| compound | space group | theory | computed band gap [eV] | experiment |
|---|---|---|---|---|
| ThSi2As4 | Cccm | hybrid DFT (HSE06) | 0.19 | - |
| hexagonal Cs₂RbK(O₂)₂ | #187 | hybrid DFT (HSE06) | 3.20 | - |
| sillimanite (Al₂SiO₅) | - | hybrid DFT (HSE06) | 7.08 | band gap 9.1 eV (single crystal, XPS valence edge plus core-level electron energy loss onset) |
| rhombohedral K₂AgBiCl₆ | #146 | r2SCAN+rVV10 | 2.67 | - |
| cubic KBaSb | #216 | hybrid DFT (HSE06) | 1.81 | - |
| hexagonal TlScS₂ | #194 | DFT (r2SCAN) | 1.20 | band gap 1.51 eV (optical) |
| hexagonal CsCdSb | #187 | r2SCAN+rVV10 | 0.38 | - |
| tetragonal Pt₂Zn | #139 | DFT (r2SCAN) | 0.00 | - |
| orthorhombic KNa₂AgO₂ | #58 | hybrid DFT (HSE06) | 3.16 | - |
| CuHgSCl | Pmma | hybrid DFT (HSE06) | 2.02 | CuHgSCl (orthorhombic): band gap 1.52 eV (298 K) |
| rhombohedral SrMgSn₂O₆ | #146 | hybrid DFT (HSE06) | 4.16 | - |
| trigonal KIrTe₂ | #164 | hybrid DFT (HSE06) | 1.58 | - |